Simulation summary

| Formula | Symmetry | System | Theory | Remark | Result | experiment |
|---|---|---|---|---|---|---|
| Ti | P6/mmm | - | DFT (PBEsol) | - | DOS near E_F (about ±0.2 eV) 0.948 states/eV per atom; mean Fermi velocity ⟨v_F⟩ 2.351 10⁵ m/s; Hill shear modulus 61.40 GPa; polycrystalline Young's modulus (Hill) 157.6 GPa; C11 205.5 GPa; C12 92.38 GPa | shear modulus 60 GPa (polycrystal, resonant ultrasound), Young's modulus 152 GPa (polycrystal, resonant ultrasound), C11 178.9 GPa (300 K, measured polycrystal stiffness), C12 90.2 GPa (300 K, measured polycrystal stiffness) |
| CoP | P6_3/mmc | - | DFT (r2SCAN) | - | DOS near E_F (about ±0.2 eV) 0.509 states/eV per atom; mean Fermi velocity ⟨v_F⟩ 5.378 10⁵ m/s; energy difference ΔE with respect to the Pnma phase 82.58 meV per atom | - |
| HfCo2 | Fd-3m | at 9 GPa | DFT (LDA) | - | DOS near E_F (about ±0.2 eV) 1.195 states/eV per atom | - |
| TiCrC2 | R-3m | +3% [11-20] uniaxial strain | DFT (PBE) | doubtful | DOS near E_F (about ±0.2 eV) 0.575 states/eV per atom; mean Fermi velocity ⟨v_F⟩ 2.585 10⁵ m/s; total energy per atom referenced to zero strain 11.16 meV per atom; uniaxial stress (tension positive) 12.58 GPa | - |
| MgAl2O4 | I4/mmm | - | DFT (PBEsol) | - | DOS near E_F (about ±0.2 eV) 0.073 states/eV per atom | - |
| MnP-type NiSi | - | at 2 GPa | DFT (PBE) | - | DOS near E_F (about ±0.2 eV) 0.237 states/eV per atom | - |
| B2 MgSc | Pm-3m | -1% uniaxial strain along [110] | DFT (r2SCAN) | - | DOS near E_F (about ±0.2 eV) 1.071 states/eV per atom; mean Fermi velocity ⟨v_F⟩ 3.555 10⁵ m/s; total energy per atom referenced to zero strain 0.498 meV per atom; uniaxial stress (tension positive) -0.722 GPa | - |
| SnGe | F-43m | -0.5% biaxial strain in the (110) plane | DFT (LDA) | - | DOS near E_F (about ±0.2 eV) 0.042 states/eV per atom; total energy per atom referenced to zero strain 0.474 meV per atom; mean in-plane normal stress in the tension-positive convention -0.547 GPa | - |
| CoPtAl2 | P4/mmm | -1% biaxial strain in the (001) plane | optB86b-vdW | - | DOS near E_F (about ±0.2 eV) 0.391 states/eV per atom; mean Fermi velocity ⟨v_F⟩ 5.757 10⁵ m/s; spin polarization near E_F 6.51 %; maximum atom-resolved spin moment 0.771 μ_B | - |
| CaBeTiPb2 | P4/nmm | - | DFT (PBEsol) | - | DOS near E_F (about ±0.2 eV) 0.609 states/eV per atom; spin polarization near E_F -15.14 %; maximum atom-resolved spin moment 0.793 μ_B | - |
| CrSeTe | P3m1 | +1.5% shear deformation between [0001] and [11-20] | optB88-vdW | - | DOS near E_F (about ±0.2 eV) 0.531 states/eV per atom; mean Fermi velocity ⟨v_F⟩ 4.353 10⁵ m/s; spin polarization near E_F 48.59 %; maximum atom-resolved spin moment 2.894 μ_B; total energy per atom referenced to zero strain 0.217 meV per atom; τ 0.209 GPa | - |
| Sr2CdAlBi4 | I-4m2 | -1.5% biaxial strain in the (001) plane | PBE+D4 | - | DOS near E_F (about ±0.2 eV) 0.239 states/eV per atom | - |
| AuCuSn2 | P-3m1 | -1.5% [1-100] uniaxial strain | revPBE+D3(BJ) | doubtful: the k-mesh, or the interpolation on it, may be too coarse | DOS near E_F (about ±0.2 eV) 0.319 states/eV per atom; mean Fermi velocity ⟨v_F⟩ 11.40 10⁵ m/s | - |
| FeNbTe3 | P2_1/m | spin polarisation off | r2SCAN+rVV10 | - | DOS near E_F (about ±0.2 eV) 0.756 states/eV per atom | - |
| Ru2IrCuAl2 | P4/mmm | - | DFT (PBEsol) | - | DOS near E_F (about ±0.2 eV) 0.975 states/eV per atom | - |
| CuGaOTe | R3m | at 2 GPa | DFT (PBE) | - | DOS near E_F (about ±0.2 eV) 0.391 states/eV per atom | - |
| ZrVC2 | C2/m | - | RPBE | - | DOS near E_F (about ±0.2 eV) 0.456 states/eV per atom | - |
| HfZr3 | P63/mmc | -0.8% biaxial strain in the (0001) plane | DFT (PBEsol) | - | DOS near E_F (about ±0.2 eV) 0.945 states/eV per atom; mean in-plane normal stress in the tension-positive convention -1.413 GPa | - |
| Hf2CrN3 | P-3m1 | - | revPBE | not the ground state | DOS near E_F (about ±0.2 eV) 0.321 states/eV per atom; spin polarization near E_F -9.93 %; maximum atom-resolved spin moment 1.960 μ_B | - |
| RuNiAl2 | Fm-3m | - | DFT (PBE) | - | DOS near E_F (about ±0.2 eV) 0.410 states/eV per atom; mean Fermi velocity ⟨v_F⟩ 4.419 10⁵ m/s; direction-averaged Drude plasma frequency 4.836 eV; direction-averaged resistivity scaling figure of merit (ρ_0λ) 12.95 10⁻¹⁶ Ω m² | - |
| Co2NiCu3 | P-3m1 | using the Pt2NiCu3 cell parameters | DFT (PBE) | - | DOS near E_F (about ±0.2 eV) 1.002 states/eV per atom; spin polarization near E_F -67.53 %; maximum atom-resolved spin moment 1.807 μ_B | - |
| L12 Cu3Pd | Pm-3m | - | DFT (PBEsol) | - | DOS near E_F (about ±0.2 eV) 0.366 states/eV per atom; Hill shear modulus 58.26 GPa; polycrystalline Young's modulus (Hill) 157.4 GPa; C11 217.6 GPa; C12 154.9 GPa; C44 88.07 GPa | - |
| Ru2CoSn | Fm-3m | - | DFT (r2SCAN) | - | DOS near E_F (about ±0.2 eV) 0.754 states/eV per atom; mean Fermi velocity ⟨v_F⟩ 3.666 10⁵ m/s; spin polarization near E_F -59.33 %; maximum atom-resolved spin moment 2.421 μ_B | - |
| Hf2GeSi3 | C2 | - | DFT (PBEsol) | - | DOS near E_F (about ±0.2 eV) 0.302 states/eV per atom | - |